According to HSE06 hybrid DFT, AlCo2Cu2Ni (Imm2, #44) has a magnetic moment per atom of 0.78 Bohr magnetons per atom.
At the r2SCAN meta-GGA level, CrF6FeLi (C2/c, #15) shows a magnetic moment per atom of 0.11 Bohr magnetons per atom.
At the HISS level, Ag4CoNi2Pt (I4mm, #107) shows a magnetic moment per atom of 0.55 Bohr magnetons per atom.
In the lab, unstrained Au4V (I4/m) shows a saturation moment per atom of 0.2013 μB (pulsed-field magnetization). According to DFT-LDA, Au4V (C2/m, #12) (biaxial ε_∥ = +1%, (100) plane) has a magnetic moment per atom of 0.00 Bohr magnetons per atom.
According to DFT (PBEsol), TaCo4Cu (F-43m) (+4.5% biaxial strain in the (001) plane, other dimensions held) (remark: doubtful) has a magnetic moment per atom of 0.58 Bohr magnetons per atom.
At the DFT-LDA level, CoHgTi4 (P4/mmm, #123) shows a magnetic moment per atom of 0.00 Bohr magnetons per atom.
At the DFT-LDA level, Pt2VS6 (C2/m) (on the lattice of Pt2TaS6) shows a magnetic moment per atom of 0.11 Bohr magnetons per atom.
At the MVS level, BiCr2IrO8 (Cmmm, #65) (remark: doubtful) shows a magnetic moment per atom of 0.33 Bohr magnetons per atom.